First-principles data

[MACE-MPA-0 (machine-learned potential)] AgO2Y in P-6m2, input structure in space group P-6m2 (remark: without LO-TO splitting): highest-frequency Γ mode without LO–TO splitting = 396 cm^-1
[GGA-PBEsol] violarite (FeNi2S4) in Fd-3m, +1.5% biaxial strain in the (111) plane: atomic volume = 14 Å3/atom [experiment: unstrained FeNi2S4 (Fd-3m): volume 15.14 Å³/atom (diffraction)]